Simulation summary

When orthorhombic boron nitride (space group Fmm2) is calculated with GW (G₀W₀@PBEsol), the calculated band gap is 5.0 eV. When BN (hexagonal, P63/mmc) is measured, the band gap is 5.8 eV (direct).
We ran r2SCAN+D3(BJ) on rutile GeO2 (space group P42/mnm) and found that its calculated band gap is 2.4 eV. Experimentally, GeO2 (P42/mnm) has a band gap of 4.68 eV (rutile, 10 K, optical absorption).
When bcc columbium (+0.75% biaxial strain in the (001) plane) is calculated with LDA, the calculated band gap is 0.0 eV. In the lab, unstrained Nb (Im-3m) shows a band gap of 0 eV (a metal, no gap).
When cubic caesium auride (space group Pm-3m) is calculated with GW (G₀W₀@PBE), the calculated band gap is 1.9 eV. Experiment gives CsAu (Pm-3m) an optical gap of 2.6 eV (optical absorption).
We ran rev-vdW-DF2 on SiOs (space group Pm-3m) and found that its calculated band gap is 0.0 eV. As measured, SiOs (cubic, P213) has a band gap of 0.34 eV.
We ran LDA on C14 SrMg2 (space group P6_3/mmc) (on the lattice of BaMg2) and found that its calculated band gap is 0.0 eV.
When brucite MgH2O2 (space group P-3m1) (+0.5% uniaxial strain along [11-20]) is calculated with HSE06, the calculated band gap is 6.4 eV.
We ran PBEsol on rhombohedral NaInSe2 (space group R-3m) (-2.4% biaxial strain in the (0001) plane) and found that its calculated band gap is 0.9 eV.
When cubic AlB3N4 (space group P-43m) is calculated with r2SCAN, the calculated band gap is 4.2 eV.
We ran PBEsol on magnesite (MgCO3) (space group R-3c) and found that its calculated band gap is 5.0 eV.
We ran PBE on ZB indium monophosphide (+3% uniaxial strain along [001]) and found that its calculated band gap is 0.3 eV. In experiments on unstrained InP (zinc blende, F-43m), the band gap is 1.34 eV (300 K).
We ran HSE06@PBE on HgCdS2 (space group R3m) (on the lattice of HgZnS2) and found that its calculated band gap is 1.3 eV.
We ran PBE0@PBE on alpha-germanium(II) telluride (space group R3m) (-1% biaxial strain in the (0001) plane) and found that its calculated band gap is 1.2 eV. Experimentally, unstrained GeTe (distorted rock salt, R3m) has a band gap of 0.6 eV.
We ran rev-vdW-DF2 on cubic VRuSi (space group F-43m) and found that its calculated band gap is 0.0 eV.
We ran HSE06@PBE on trigonal GaBNP (space group P3m1) (+3% biaxial strain in the (0001) plane, other dimensions held) and found that its calculated band gap is 1.1 eV.
When MgGeO2 (space group R-3m) is calculated with WC, the calculated band gap is 0.9 eV.
We ran GW (G₀W₀@PBE) on alpha-gallium mononitride (at 6 GPa) and found that its calculated band gap is 3.3 eV. In the lab, GaN (2H, P63mc) at ambient pressure shows a band gap of 3.4 eV.
When cubic ScIn3 (space group Pm-3m) (on the lattice of LaIn3) is calculated with LDA, the calculated band gap is 0.0 eV.
We ran PBE0@PBE on tetragonal potassium tetrafluoropalladate(II) (space group P4/mmm) and found that its calculated band gap is 4.0 eV.
We ran r2SCAN+D3(BJ) on hexagonal Sn2CuIn (space group P-6m2) and found that its calculated band gap is 0.0 eV.
We ran HSE06@PBE on zincblende zinc monoselenide (space group F-43m) (+1.5% biaxial strain in the (001) plane, other dimensions held) and found that its calculated band gap is 2.2 eV. When unstrained ZnSe (zincblende, F-43m) is measured, the band gap is 2.67 eV.
We ran PBE0@PBE on KTaO3 (space group Pm-3m) (-2.4% biaxial strain in the (001) plane) and found that its calculated band gap is 4.6 eV. As measured, unstrained KTaO3 (perovskite, Pm-3m) has a band gap of 3.5 eV.
We ran HSE06@PBE on GaInN2 (space group R3m) and found that its calculated band gap is 1.2 eV. When In0.5Ga0.5N (alloy, wurtzite, P63mc) is measured, the band gap is 1.75 eV (film, 295 K, optical absorption).
We ran GW (G₀W₀@PBE) on cubic zinc(II) sulfide and found that its calculated band gap is 3.4 eV. In the lab, it shows a band gap of 3.68 eV (zinc blende, direct, bulk).
We ran rSCAN on cubic tantalum(IV) carbide and found that its calculated band gap is 0.0 eV.
When cubic disodium molybdate is calculated with HSE06@PBE, the calculated band gap is 6.3 eV. Experiment gives it an optical gap of 4.57 eV (absorption edge from [F(R)hv]^2 plot, UV-Vis diffuse reflectance).
When B2 ScRu is calculated with r2SCAN, the calculated band gap is 0.0 eV.
When tetragonal ordered Sc0.5In0.5N (space group P-4m2) (+1.2% uniaxial strain along [001]) is calculated with r2SCANh, the calculated band gap is 2.3 eV.
We ran GW (G₀W₀@PBEsol) on tetragonal GaAl2Sb2As (space group I-4m2) and found that its calculated band gap is 1.0 eV.
We ran HSE06@PBE on beta-cristobalite SiO2 (space group I-42d) (-1.5% biaxial strain in the (110) plane) and found that its calculated band gap is 7.8 eV. In the lab, unstrained SiO2 (phase not stated) shows a band gap of 9.0 eV (indirect).
When trigonal BeZnSeTe (space group P3m1) (+0.75% biaxial strain in the (0001) plane) is calculated with HSE06@PBE, the calculated band gap is 2.2 eV.
When orthorhombic HGaO2 (space group Pnnm) (on the lattice of HAlO2) is calculated with HSE06@PBE, the calculated band gap is 6.4 eV. When HGaO2 (α, orthorhombic, Pnma) is measured, the optical gap is 5.27 eV (direct allowed, sol-gel film on quartz annealed at 300 C, UV-VIS absorption).